Simulation summary

Nb3ZrN4 [Pm-3m] by GGA-PBEsol (remark: doubtful) => density of states within about 0.2 eV of the Fermi level 0.478 states/eV per atom
AgAl3 [P4/mmm], under biaxial strain of -3% in the (001) plane by GGA-PBEsol (remark: doubtful) => density of states within about 0.2 eV of the Fermi level 0.340 states/eV per atom, mean Fermi velocity 9.593 10⁵ m/s
Sc2MoN2O2 [P-6m2], under 2.5 GPa pressure by PBE+U => density of states within about 0.2 eV of the Fermi level 0.271 states/eV per atom, largest spin moment on one atom 0.318 μB
TaNbCN [P3m1] by GGA-PBEsol => density of states within about 0.2 eV of the Fermi level 0.502 states/eV per atom, mean Fermi velocity 3.770 10⁵ m/s
ScFeGe [P-62m], +1.6% uniaxial strain along [0001] by AM05 => density of states within about 0.2 eV of the Fermi level 1.053 states/eV per atom, spin polarisation near the Fermi level -53.68 %, largest spin moment on one atom 1.975 μB [experiment: unstrained ScFeGe (hexagonal Fe2P-type, P-62m): ordered moment = 0.53 μB (single crystal, for Fe, 4 K, single-crystal neutron diffraction)]
Ga2Al2N3Sb [Pm], -2.25% biaxial strain in the (001) plane by LAK => density of states within about 0.2 eV of the Fermi level 0.079 states/eV per atom
Nd2O2Se [P-3m1], +1% biaxial strain in the (0001) plane by GGA-PBE => density of states within about 0.2 eV of the Fermi level 2.281 states/eV per atom, spin polarisation near the Fermi level 100 %, largest spin moment on one atom 2.869 μB, mean in-plane stress, positive in tension 1.607 GPa
Ge5Sn [I-4m2], uniaxial strain ε = +0.75% along [001] by GGA-PBE => density of states within about 0.2 eV of the Fermi level 0.062 states/eV per atom, energy relative to the unstrained cell 0.324 meV/atom, uniaxial stress, positive in tension 0.528 GPa
Ta5VC4 [P-3m1] by PBE+SOC => density of states within about 0.2 eV of the Fermi level 0.616 states/eV per atom
BiFeTe3 [Pm-3m] by DFT-LDA => density of states within about 0.2 eV of the Fermi level 1.082 states/eV per atom, spin polarisation near the Fermi level -19.41 %, largest spin moment on one atom 1.598 μB
BaAl2 [Fd-3m] by r²SCAN => density of states within about 0.2 eV of the Fermi level 0.518 states/eV per atom, shear modulus (Hill average) 32.66 GPa, Young's modulus (Hill average) 78.47 GPa, elastic constant C11 86.45 GPa, elastic constant C12 22.46 GPa, elastic constant C44 33.11 GPa
GeGa2Se2Te2 [R-3m] by rVV10 => density of states within about 0.2 eV of the Fermi level 0.501 states/eV per atom
ordered PbSn0.75Ge0.25 [P-43m] by WC => density of states within about 0.2 eV of the Fermi level 0.197 states/eV per atom
CoIn2Ni [P4/mmm] by GGA-PBE => density of states within about 0.2 eV of the Fermi level 0.560 states/eV per atom, spin polarisation near the Fermi level -20.66 %, largest spin moment on one atom 0.886 μB
Ga4Sb3P [P-43m] by revTPSS (remark: doubtful) => density of states within about 0.2 eV of the Fermi level 0.029 states/eV per atom
Nb5S8, sheet, +3.2% biaxial strain in its plane by GGA-PBE => density of states within about 0.2 eV of the Fermi level 0.463 states/eV per atom, energy relative to the unstrained cell 24.19 meV/atom, mean in-plane stress, positive in tension 7.987 N/m
SeMoO6 [P4/mmm], under 7.5 GPa pressure by r²SCAN => density of states within about 0.2 eV of the Fermi level 0.245 states/eV per atom
Sr2GaAsN4 [P4mm] by GGA-PBEsol => density of states within about 0.2 eV of the Fermi level 0.280 states/eV per atom
CuCoAl2 [Fm-3m] by GGA-PBEsol => density of states within about 0.2 eV of the Fermi level 0.525 states/eV per atom, mean Fermi velocity 5.426 10⁵ m/s
TaTiSe2Te2 [P3m1] by rev-vdW-DF2 => density of states within about 0.2 eV of the Fermi level 0.681 states/eV per atom
WVSe4 [P-6m2] by PBE+D3(BJ) => density of states within about 0.2 eV of the Fermi level 0.256 states/eV per atom, spin polarisation near the Fermi level -30.27 %, largest spin moment on one atom 0.844 μB
Si4C3Ge [Pm], under biaxial strain of +2% in the (001) plane by r2SCAN+D3(BJ)-ATM => density of states within about 0.2 eV of the Fermi level 0.099 states/eV per atom
D03 Fe3Ga [Fm-3m], at the lattice parameters of Fe3Al by RPBE => density of states within about 0.2 eV of the Fermi level 1.029 states/eV per atom, mean Fermi velocity 2.588 10⁵ m/s, spin polarisation near the Fermi level -49.87 %, largest spin moment on one atom 2.432 μB [experiment: unstrained Fe3Ga (Fm-3m): ordered moment = 2.5 μB (for Fe)]
TaPt2Te6 [C2/m], under 4.5 GPa pressure by r2SCAN+D3(BJ) => density of states within about 0.2 eV of the Fermi level 0.441 states/eV per atom